Q: What does HSE06+D3 give for AlCsTe4Zn2 (space group C2221)?
A: The computed bandgap is 2.11 eV.

Task: estimate the HSE06 result for BiO4Ta (space group Pnna).
Answer: computed smallest valence-to-conduction band separation at the same k-point 4.49 eV
Experimentally, BiO4Ta (P-1) has a band gap of 2.77 eV (powder, UV-visible diffuse reflectance).

Q: What does r2SCAN give for CoFe2Pd3 (space group P4/mmm)?
A: The magnetization M is 1.49 μB per atom.

Task: estimate the r2SCAN result for MgSeO4·3H2O (space group P213).
Answer: volumetric mass density 2.59 g cm⁻³, energy relative to the most stable decomposition products 17 meV atom⁻¹ and cohesion energy 3.80 eV/atom